formula  symmetry  functional  remark  result  lab value
Li2Mg5Cu  P4/mmm  a learned potential, quasi-harmonic to first order, on a structure that the potential relaxed and DFT didn't  -  mean linear thermal expansion at 300 K by a learned potential 22.0 10⁻⁶/K; mean Grüneisen parameter at 300 K by a learned potential 1.20; thermal pressure coefficient at 300 K by a learned potential 2.36 MPa/K; thermal expansion along a at 300 K by a learned potential 16.9 10⁻⁶/K; thermal expansion along b at 300 K by a learned potential 16.9 10⁻⁶/K; thermal expansion along c at 300 K by a learned potential 32.3 10⁻⁶/K  -
B2 LuRh  -  r²SCAN+rVV10  -  volume 18.3 Å³ per atom  volume = 18.53 Å³/atom (diffraction)
MgZr2Te  Fm-3m  r²SCAN+rVV10  -  computed band gap 0.00 eV  -
Cs2LiAlF6  Fm-3m  r²SCAN, of the electrons alone, at long wavelengths  -  refractive index 1.500; birefringence 0.000  -
Li3Se  P63/m  time-dependent LDA  -  main peak of electron energy loss by TDDFT 14.7 eV  -
PtO$_2$  Pnma  GW (G0W0 from r²SCAN)  -  computed band gap 1.96 eV  PtO2 (P-3m1): band gap = 1.8 eV (nanostructure, quoted from Jin et al.)
MnZrN$_2$  P2/c  r²SCAN  -  bulk modulus 189 GPa  -
LaTiSn$_3$  P6$_3$/mmc  r²SCAN  -  volume 25.6 Å³ per atom  -
lanarkite (Pb$_2$O(SO$_4$))  -  r²SCAN+rVV10  -  net moment 0.00 μB per atom  -
Be(N$_3$)Br  P2$_1$/c  r²SCAN  without LO-TO splitting  top optical phonon 2416 cm⁻¹  -
ScIn$_2$Se$_2$  R-3m  r²SCAN+rVV10  -  density 5.62 g/cm³; cohesive energy 3.99 eV/atom; states at Fermi level 0.198 per eV per atom  -
NaLaMgTeO$_6$  R3  r²SCAN  -  density 5.67 g/cm³; energy above competing phases 12 meV/atom; cohesive energy 5.01 eV/atom  -